{"formula": "calcite calcium carbonate", "sg": "R3̄c", "xc": "r²SCAN+D4", "volume [Å³ per atom]": 12.2, "experiment": "volume 12.29 Å³/atom (298 K, diffraction)"}
{"formula": "rhombohedral SbNiO₃", "sg": "R3̄c", "xc": "revPBE", "volume [Å³ per atom]": 11.3}
{"formula": "Co2InP", "sg": "P21", "xc": "DFT-PBEsol", "volume [Å³ per atom]": 13.5}
{"formula": "tetragonal BaMn₂F₈", "sg": "I422", "xc": "PBE+U", "volume [Å³ per atom]": 17.2}